DFT results

Task: estimate the r²SCAN+rVV10 result for tetragonal FrMnAs (space group #129).
Answer: energy above the convex hull 0.0 meV atom⁻¹, mass density 6.56 g cm⁻³ and heat of formation with spin-orbit effects included -0.639 eV atom⁻¹

Q: What does r²SCAN+rVV10 give for KCeAuS3 (space group Cmcm)?
A: The barycentre of the filled part of the Au 5d band referenced to the valence band edge E$_v$ is -3.53 eV, the electron occupation of the 3p subshell per sulfur atom is 4.6 and the barycentre of the filled part of the S 3p band referenced to the valence band edge E$_v$ is -2.20 eV.

Q: What does r2SCAN meta-GGA give for tetragonal V$_2$Fe$_3$ (space group #139)?
A: The site-resolved magnetic moment (V) is -1.41 μB.

Task: estimate the r²SCAN+rVV10 result for monoclinic CsCeSnSe$_4$ (space group #11).
Answer: net magnetization 0.00 μ_B/atom

Q: What does r2SCAN meta-GGA give for phase III Na$_2$SO$_4$?
A: The single-crystal elastic constant C11 is 88.7 GPa, the single-crystal elastic constant C12 is 15.0 GPa, the single-crystal elastic constant C13 is 32.6 GPa, the single-crystal elastic constant C22 is 97.1 GPa, the single-crystal elastic constant C23 is 30.6 GPa and the single-crystal elastic constant C33 is 105 GPa.

Task: estimate the r²SCAN+rVV10 result for monoclinic C$_6$H$_{15}$N$_3$O$_{10}$P$_2$ (space group #4).
Answer: atomic volume 8.9 Å^3/atom
Experiment gives C6H15N3O10P2 (P21) a volume of 9.22 Å³/atom (120 K, diffraction).

Task: estimate the r2SCAN meta-GGA result for SrAuGa2Ge (space group Imm2) (remark: metallic, and in good metals electrons carry most of the heat).
Answer: bulk-to-shear modulus ratio 3.41, speed of longitudinal sound waves 3.51 km s⁻¹, shear wave velocity 1.61 km s⁻¹, average sound speed v$_{avg}$ 1.81 km s⁻¹, Debye temperature (Θ$_D$) 194 K and κ$_L$,min 0.49 W/m·K

Q: What does r2SCAN meta-GGA give for Fe13Ga9 (space group C2/m)?
A: The mean net atomic charge of Fe from Bader analysis is 0.06 e and the mean net atomic charge of Ga from Bader analysis is -0.08 e.

Q: What does r2SCAN meta-GGA give for tetragonal thulium iron boride (TmFe2B2) (space group I4/mmm, no. 139)?
A: The g(E$_F$) is 0.30 per eV per atom.

Task: estimate the r2SCAN meta-GGA result for tetragonal Ba$_2$PdGa$_3$Sn$_4$ (space group #115).
Answer: g(E$_F$) 0.40 per eV per atom

Q: What does r²SCAN+rVV10 give for rhombohedral Ba$_8$Pt$_3$Au (space group #166)?
A: The bulk elastic modulus is 15 GPa.

Task: estimate the r2SCAN meta-GGA result for tetragonal YIrPO (space group #129).
Answer: bulk elastic modulus 133 GPa